First-principles data

formula; space group; theory; calculated bandgap [eV]; expt.
strontium yttrium oxide; Fd-3m; HSE06 hybrid DFT; 5.32; SrY2O4 (Pnma): band gap = 6.1 eV (vacuum-ultraviolet reflectance)